DFT results

compound & space group & system & experiment & theory & remark & result \\
\hline
trigonal Zn2MnMg3O6 & P3m1 & - & - & r2SCAN meta-GGA & not the ground state & density of states N(E) averaged over approximately E_F ± 0.4 eV 0.024 states/eV per atom; spin polarisation in the vicinity of the Fermi level 64.98 %; largest local magnetic moment (spin contribution) 3.946 Bohr magnetons \\
monoclinic ordered GaP0.75As0.25 & Cm & - & GaP0.75As0.25 (alloy, F-43m): band gap 2.12 eV (300 K, indirect, single-crystal epitaxial film, optical measurement) & HSE06@PBE & - & calculated E_gap 2.16 eV \\
trigonal ordered Ta1.5Nb0.5VN3 & P3 & - & - & MACE-MPA-0 (machine-learned potential) & - & E_form -0.96 eV atom⁻¹ \\
monoclinic Ti3CN2 & C2/m & (100) facet, 9.0 Å film & - & DFT (PBEsol) & - & surface energy σ 3.57 J/m² \\
trigonal Mn2SrAs2 & P-3m1 & - & Mn2SrAs2 (trigonal CaAl2Si2-type, P-3m1): ordered moment 3.6 μB (for Mn, neutron diffraction) & r2SCAN meta-GGA & not the ground state & density of states N(E) averaged over approximately E_F ± 0.2 eV 0.782 states/eV per atom; spin polarisation in the vicinity of the Fermi level -36.68 %; largest local magnetic moment (spin contribution) 3.190 Bohr magnetons \\
Ba3LaAs2 & Immm & (100) surface, 4.7 Å film & - & PET-OMAD-S (machine-learned potential) & - & surface energy σ 0.23 J/m² \\
rhombohedral molybdenum(IV) sulfide & - & freestanding sheet, 2 layers & MoS2 (2H monolayer, P63/mmc): ionisation energy 6.02 eV (monolayer, UPS) & r²SCAN+D3(BJ) & doubtful & ionization energy 5.65 eV \\
I-gold monobromide & - & - & a = 6.94, c = 9.252 Å (diffraction) & PBE+D3(BJ) & - & lattice parameter a 7.026 angstrom; cell parameter along the c axis 9.071 angstrom \\
Pb2SSe & R-3m & (11-20) surface, 4.3 Å film & - & DFT (PBE) & - & mean nearest-neighbour (NN) spacing 2.760 angstrom; slab thickness d between the centres of the outermost atoms 1.973 angstrom; shortest nearest-neighbor distance 2.728 angstrom \\
cubic ordered Mg0.25Zn0.75O & P-43m & - & - & DFT (PBE) & - & average volume per atom 12.3 Å³/atom \\
SnMg3 & - & (0001) slab, about 10 Å thick, with Zn for the outermost Mg & - & DFT-LDA & - & mean nearest-neighbour (NN) spacing 2.820 angstrom; out-of-plane distance between the outermost atoms 7.727 angstrom; separation between a replacement atom and the closest atom in the rest of the thin film 2.863 angstrom \\
tetragonal Au4Cr & I4/m & (110) facet, 4.6 Å film & - & RPBE & - & work function 4.69 eV \\